Ag2ZnGa (Fmmm) was studied in r2SCAN, where its average volume per atom equals 16 Å³ per atom. hexagonal lanthanum indium oxide (LaInO3) (P63/mmc, No. 194) ((0001) plane strained biaxially by +2.4%) was studied in PET-OMat-S (machine-learned potential), where its average volume per atom equals 16 Å³ per atom. In the lab, unstrained LaInO3 (Pnma) shows a volume of 13.97 Å³/atom (295 K, diffraction). Within PBEsol, tetragonal Cs2Li4Br5Cl (I-42m, No. 121) (under 1 GPa pressure) is found to have an average volume per atom of 27 Å³ per atom. Within PET-MAD-S 1.6 (machine-learned potential), monoclinic K2GeBr4 (C2/m, No. 12) ((001) plane strained biaxially by +1%) is found to have an average volume per atom of 32 Å³ per atom. tetragonal CuGa3As2Te2 (P-4m2, No. 115) was studied in r2SCAN, where its average volume per atom equals 25 Å³ per atom. tetragonal Y2CuZnAs2O2 (P-4m2, No. 115) was studied in PBEsol, where its average volume per atom equals 16 Å³ per atom. Within HSE03, orthorhombic CrRh (Pmma, No. 51) is found to have an average volume per atom of 12 Å³ per atom. MgLaZnIn2 (I4mm) was studied in vdW-DF3-opt1, where its average volume per atom equals 24 Å³ per atom. orthorhombic ReRh2 (Cmcm, No. 63) was studied in r2SCAN, where its average volume per atom equals 14 Å³ per atom. YPt2NiB (P4/mmm) was studied in r2SCAN+rVV10, where its average volume per atom equals 15 Å³ per atom. Within PBEsol, BeHg2O3 (Imm2) is found to have an average volume per atom of 13 Å³ per atom. hexagonal InSn (P63/mmc, No. 194) was studied in HSE06, where its average volume per atom equals 29 Å³ per atom. Within r2SCAN, tetragonal AgPbTeF (P4/nmm, No. 129) (under 3 GPa pressure) is found to have an average volume per atom of 22 Å³ per atom. TaPdZn2 (P4/mmm) was studied in HSE06, where its average volume per atom equals 15 Å³ per atom. Within HSE06, Au3AlGa2O6 (C2/m) is found to have an average volume per atom of 12 Å³ per atom. trigonal Ga3AlAsSb3 (P3m1, No. 156) was studied in r2SCAN, where its average volume per atom equals 27 Å³ per atom. trigonal CsPbSb (P3m1, No. 156) was studied in r2SCAN+rVV10, where its average volume per atom equals 42 Å³ per atom. trigonal RbSrRhF6 (P312, No. 149) was studied in r2SCAN, where its average volume per atom equals 17 Å³ per atom. Within PBEsol, orthorhombic Pd3In (Pmm2, No. 25) is found to have an average volume per atom of 16 Å³ per atom. Within PET-OMAD-S (machine-learned potential), monoclinic In3Al2GaP6 (C2/m, No. 12) is found to have an average volume per atom of 18 Å³ per atom. trigonal LaMgNi2Ga2 (P-3m1, No. 164) (under 3 GPa pressure) was studied in HSE06, where its average volume per atom equals 18 Å³ per atom. Within HSE06, rhombohedral Tl2Ga2AlSb5 (R3m, No. 160) is found to have an average volume per atom of 32 Å³ per atom. Within PBEsol, rhombohedral diindium trisulfide (In2S3) (R-3c, No. 167) is found to have an average volume per atom of 22 Å³ per atom. Measurements on it find a volume of 21.83 Å³/atom (diffraction). Within r2SCAN, rhombohedral Na4ZnAs2 (R-3m, No. 166) is found to have an average volume per atom of 27 Å³ per atom. Within PBEsol+D3(BJ), trigonal InAl2N3 (P3m1, No. 156) (+3% [0001] uniaxial strain) is found to have an average volume per atom of 12 Å³ per atom. Within SOGGA, rhombohedral YInSe2 (R-3m, No. 166) is found to have an average volume per atom of 27 Å³ per atom. cubic NbNi3 (Pm-3m, No. 221) was studied in MACE-MPA-0 (machine-learned potential), where its average volume per atom equals 13 Å³ per atom. Experiment gives NbNi3 (Pmmn) a volume of 12.44 Å³/atom (diffraction). orthorhombic Sc2Ru2Al (Immm, No. 71) ((001) plane strained biaxially by +0.8%) was studied in PET-OMat-S (machine-learned potential), where its average volume per atom equals 18 Å³ per atom. Within PET-OMAD-S (machine-learned potential), rhombohedral In2NAs (R3m, No. 160) is found to have an average volume per atom of 21 Å³ per atom. Within MACE-MPA-0+D3(BJ) (machine-learned potential), Sr2GeSiN4 (I-4) is found to have an average volume per atom of 14 Å³ per atom. Within BEEF-vdW, monoclinic Ag2Na3H5 (C2/m, No. 12) is found to have an average volume per atom of 18 Å³ per atom. TaNb2V2 (Cm) was studied in PBEsol, where its average volume per atom equals 16 Å³ per atom.